Simulation summary

crystal, symmetry, case, lab value, functional, remark, volume [Å³ per atom]
monoclinic Li2ZrO3, C2/c, -, -, MACE-MPA-0 (machine-learned potential), -, 10.5
Zn₂Cd₃Mg₃O₈, Pmm2, +1.5% isotropic strain within the (001) plane, -, MACE-MPA-0 (machine-learned potential), -, 11.5
Cd₂K₄CS₂, P4/mmm, external pressure of 1.5 GPa, -, GGA-PBE, -, 26.0
MnFeCo6, P4/mmm, -, -, MACE-MPA-0 (machine-learned potential), -, 11.3
SnRuSr₂O₆, I4/m, -1.6% isotropic strain within the (001) plane, -, GGA-PBEsol, -, 12.4
ZrSi, Cmcm, -, volume = 17.49 Å³/atom (diffraction), MACE-MPA-0 (machine-learned potential), doubtful: it relaxed to a cell whose proportions differ from the given one's by over 8%, 20.1
ordered Ge₂.₅Si₀.₅N₄, Pm, -, -, PET-OMAD-S (machine-learned potential), -, 12.0
ScInGa2O6, R3, +0.75% biaxial strain in the (0001) plane, -, r²SCAN, -, 11.0